Simulation summary

Q: What does r²SCAN+rVV10 give for Ca$_2$HgCdSe$_4$ (I$\bar{4}$2m)?
A: The r2SCAN-BTE κ$_l$ ∥ a at room temperature is 0.97 W/(m K), the lattice contribution to the thermal conductivity along b at room temperature (Boltzmann transport, r2SCAN meta-GGA) is 0.97 W/(m K), the lattice thermal conductivity κ$_L$ in the c direction at room temperature from the phonon BTE with the r2SCAN functional is 0.50 W/(m K), the phonon mean free path at 50% cumulative lattice thermal conductivity at room temperature (BTE, r2SCAN) is 5.4 nm, the mean κ$_{lat}$ at room temperature with no phonon–isotope scattering (r2SCAN phonon BTE) is 0.81 W/(m K) and the proportion of heat-carrying phonon scattering due to four-phonon interactions in an r2SCAN BTE calculation at room temperature is 29.0 %.

Q: What does r²SCAN+rVV10 give for half-Heusler titanium nickel tin?
A: The r2SCAN-BTE κ$_l$ ∥ a at room temperature is 18.59 W/(m K), the lattice contribution to the thermal conductivity along b at room temperature (Boltzmann transport, r2SCAN meta-GGA) is 18.59 W/(m K), the lattice thermal conductivity κ$_L$ in the c direction at room temperature from the phonon BTE with the r2SCAN functional is 18.59 W/(m K), the phonon mean free path at 50% cumulative lattice thermal conductivity at room temperature (BTE, r2SCAN) is 106.6 nm, the mean κ$_{lat}$ at room temperature with no phonon–isotope scattering (r2SCAN phonon BTE) is 19.68 W/(m K) and the r2SCAN+rVV10 four-phonon scattering fraction for heat-carrying modes at room temperature is 3.2 %.
Experimentally, TiNiSn (F-43m) has a thermal conductivity of 9 W/(m K) (half-Heusler, 298 K, total, approximate) and a thermal conductivity of 8 W/(m K) (half-Heusler, polycrystal, 298 K, approximate, total, arc melted and annealed, steady state).

Q: What does r²SCAN+rVV10 give for Mg$_5$SeS$_4$ (I4/mmm)?
A: The r2SCAN-BTE κ$_l$ ∥ a at room temperature is 9.73 W/(m K), the lattice contribution to the thermal conductivity along b at room temperature (Boltzmann transport, r2SCAN meta-GGA) is 9.73 W/(m K), the lattice thermal conductivity κ$_L$ in the c direction at room temperature from the phonon BTE with the r2SCAN functional is 6.25 W/(m K), the phonon mean free path at 50% cumulative lattice thermal conductivity at room temperature (BTE, r2SCAN) is 33.3 nm, the mean κ$_{lat}$ at room temperature with no phonon–isotope scattering (r2SCAN phonon BTE) is 8.79 W/(m K) and the proportion of heat-carrying phonon scattering due to four-phonon interactions in an r2SCAN BTE calculation at room temperature is 12.9 %.

Task: estimate the r²SCAN+rVV10 result for ZnInSbTe (R3m).
Answer: r2SCAN-BTE κ$_l$ ∥ a at room temperature 7.04 W/(m K), lattice contribution to the thermal conductivity along b at room temperature (Boltzmann transport, r2SCAN meta-GGA) 7.04 W/(m K), lattice thermal conductivity κ$_L$ in the c direction at room temperature from the phonon BTE with the r2SCAN functional 7.76 W/(m K), phonon mean free path at 50% cumulative lattice thermal conductivity at room temperature (BTE, r2SCAN) 97.1 nm, mean κ$_{lat}$ at room temperature with no phonon–isotope scattering (r2SCAN phonon BTE) 7.37 W/(m K) and proportion of heat-carrying phonon scattering due to four-phonon interactions in an r2SCAN BTE calculation at room temperature 18.3 %

Q: What does DFT-r2SCAN give for Li$_2$CdSiTe$_4$ (I$\bar{4}$2m)?
A: The r2SCAN-BTE κ$_l$ ∥ a at room temperature is 4.09 W/(m K), the lattice contribution to the thermal conductivity along b at room temperature (Boltzmann transport, r2SCAN meta-GGA) is 4.09 W/(m K), the lattice thermal conductivity κ$_L$ in the c direction at room temperature from the phonon BTE with the r2SCAN functional is 2.45 W/(m K), the phonon mean free path at 50% cumulative lattice thermal conductivity at room temperature (BTE, r2SCAN) is 58.2 nm, the mean κ$_{lat}$ at room temperature with no phonon–isotope scattering (r2SCAN phonon BTE) is 3.62 W/(m K) and the proportion of heat-carrying phonon scattering due to four-phonon interactions in an r2SCAN BTE calculation at room temperature is 17.1 %.

Task: estimate the DFT-r2SCAN result for wurtzite boron phosphide (P6$_3$mc).
Answer: r2SCAN-BTE κ$_l$ ∥ a at room temperature 427.02 W/(m K), lattice contribution to the thermal conductivity along b at room temperature (Boltzmann transport, r2SCAN meta-GGA) 427.02 W/(m K), lattice thermal conductivity κ$_L$ in the c direction at room temperature from the phonon BTE with the r2SCAN functional 347.39 W/(m K), phonon mean free path at 50% cumulative lattice thermal conductivity at room temperature (BTE, r2SCAN) 625.4 nm, mean κ$_{lat}$ at room temperature with no phonon–isotope scattering (r2SCAN phonon BTE) 435.01 W/(m K) and proportion of heat-carrying phonon scattering due to four-phonon interactions in an r2SCAN BTE calculation at room temperature 1.9 %
In the lab, BP (F-43m) shows a thermal conductivity of 490 W/(m K) (295 K, time-domain thermoreflectance). In the lab, BP (zincblende, F-43m) shows a thermal conductivity of 4.6 W/(cm K).

Task: estimate the r²SCAN+rVV10 result for K$_2$SrMgSb$_2$ (Pmc2$_1$).
Answer: r2SCAN-BTE κ$_l$ ∥ a at room temperature 1.64 W/(m K), lattice contribution to the thermal conductivity along b at room temperature (Boltzmann transport, r2SCAN meta-GGA) 0.87 W/(m K), lattice thermal conductivity κ$_L$ in the c direction at room temperature from the phonon BTE with the r2SCAN functional 1.37 W/(m K), phonon mean free path at 50% cumulative lattice thermal conductivity at room temperature (BTE, r2SCAN) 19.3 nm, mean κ$_{lat}$ at room temperature with no phonon–isotope scattering (r2SCAN phonon BTE) 1.31 W/(m K) and proportion of heat-carrying phonon scattering due to four-phonon interactions in an r2SCAN BTE calculation at room temperature 8.7 %

Q: What does DFT-r2SCAN give for Nb$_3$Sb$_2$Te$_5$ (I$\bar{4}$3m)?
A: The r2SCAN-BTE κ$_l$ ∥ a at room temperature is 9.98 W/(m K), the lattice contribution to the thermal conductivity along b at room temperature (Boltzmann transport, r2SCAN meta-GGA) is 9.98 W/(m K), the lattice thermal conductivity κ$_L$ in the c direction at room temperature from the phonon BTE with the r2SCAN functional is 9.98 W/(m K), the phonon mean free path at 50% cumulative lattice thermal conductivity at room temperature (BTE, r2SCAN) is 116.9 nm, the mean κ$_{lat}$ at room temperature with no phonon–isotope scattering (r2SCAN phonon BTE) is 10.40 W/(m K) and the proportion of heat-carrying phonon scattering due to four-phonon interactions in an r2SCAN BTE calculation at room temperature is 1.0 %.